Crystal, Space group, Case, Functional, Remark, Result, measured
MoSe₂, "R3̄m, no. 166", -, LDA, -, D(E) averaged from about 0.2 eV below to about 0.2 eV above E_F 0.303 states/eV per atom, -
As₄Se₂S₃, "C2/c, no. 15", "[100] axis strained by -3.6%, remaining dimensions unchanged", rev-vdW-DF2, doubtful, optical extinction coefficient at a wavelength of 589 nm 1.742, -
Ba₃NdZn₄, "P4/mmm, no. 123", -, SevenNet-0 (machine-learned potential), -, G_Hill 10.61 GPa; Young's modulus (Voigt–Reuss–Hill average) 27.72 GPa; elastic constant C11 36.41 GPa; elastic constant C12 18.27 GPa; elastic constant C13 17.33 GPa; elastic constant C33 36.51 GPa, -
AsTe, Cmcm, -, optB88-vdW, -, D(E) averaged from about 0.2 eV below to about 0.2 eV above E_F 0.468 states/eV per atom, -
K₃NiO₂, "P4₂/mnm, no. 136", -1% biaxial strain parallel to (110), r2SCAN, "doubtful: the average over energy may be far from the value at the Fermi level itself, and can even change the other way", D(E) averaged from about 0.4 eV below to about 0.4 eV above E_F 0.467 states/eV per atom, -
SrHfS3, R-3, -, r2SCAN, -, median energy of optical excitations 5.980 eV, -
Xe, "P6₃/mmc, no. 194", external pressure of 3 GPa, rVV10, without LO-TO splitting, maximum zone-center phonon frequency (no LO-TO splitting) 95 cm-1, -
YBr₃, "P6₃/m, no. 176", -, Hartree-Fock, -, computed bandgap energy 10.83 eV, -
SrPdO₃, "P6₃/mmc, no. 194", -, M11, -, "computed direct gap E_g,dir 8.629 eV", -
Cu₃Rh, "P6₃/mmc, no. 194", -, r2SCAN, -, atomic volume 12.2 Å³/atom, -
ZnAs2F12, P-1, at 3 GPa, optB88-vdW, doubtful, harmonic average of the effective mass of holes over crystal directions 4.325 mₑ, -
Cd2SeS, Pmc21, -, GW (G₀W₀@PBEsol), -, "computed direct gap E_g,dir 1.497 eV; median energy of optical excitations 5.848 eV", -
Pt₆NiBi, "P4/mmm, no. 123", -, PBEsol+SOC, -, D(E) averaged from about 0.2 eV below to about 0.2 eV above E_F 1.296 states/eV per atom; maximum site-projected spin moment 0.709 μ_B; magnitude of the largest atomic orbital magnetic moment 0.044 μ_B, -
Ca₄MgSe₅, "R3̄m, no. 166", -, MACE-MPA-0 (machine-learned potential), -, lowest optical phonon frequency at Γ (imaginary shown as negative) 54.86 cm-1, -
IrRh6Cd, P4/mmm, on the lattice of IrRh6Zn, LDA, "doubtful: the average over energy may be far from the value at the Fermi level itself, and can even change the other way", D(E) averaged from about 0.2 eV below to about 0.2 eV above E_F 1.026 states/eV per atom, -
NdPd₂Sn₂, "I4/mmm, no. 139", -, PBEsol+SOC, -, magnetic moment 0.71 Bohr magnetons per atom, -
trirutile WV₂O₆, -, under uniaxial strain of -1.5% in the [100] direction, HSE06, -, maximum site-projected spin moment 1.625 μ_B, "unstrained WV2O6 (P42/mnm): ordered moment 0.9 μB (for V, neutron powder diffraction)"
Sc₂S₃, "Fddd, no. 70", external pressure of 1 GPa, HSE06, doubtful, electron band mass 0.44 mₑ, -
Na₃Cu₃As₂Se₂S₆, "P1, no. 1", in the Na₃Cu₃P₂Se₂S₆ lattice, PBEsol, -, nearest-neighbor distance averaged over all atoms 2.312 angstrom; mean bond length between the As site and its 4 nearest neighbours 2.243 angstrom, -
HgMgSe2, Pmmn, -, vdW-DF2, -, D(E) averaged from about 0.2 eV below to about 0.2 eV above E_F 0.190 states/eV per atom, -
Bi₂Mo₂O₇, "Fd3̄m, no. 227", -, HSE06, -, maximum site-projected spin moment 1.795 μ_B, -
rhombohedral GeTe, -, -, HSE12, -, computed bandgap energy 0.85 eV, optical gap 0.5 eV
HfW3C2N2, R-3m, on the lattice of HfTi3C2N2, PBEsol, -, nearest-neighbor distance averaged over all atoms 2.129 angstrom; mean bond length between the W site and its 6 nearest neighbours 2.144 angstrom, -
V₂Fe₃Pt₃, "Pmmm, no. 47", -, BLYP, doubtful, magnetic moment 0.45 Bohr magnetons per atom, -